Simulation summary

formula, symmetry, theory, calculated smallest direct gap [eV], measured
wurtzite GaP, P6₃mc, DFT (LDA), 1.317, "GaP (wurtzite, P63mc): band gap = 2.13 eV (nanostructure, 4 K)"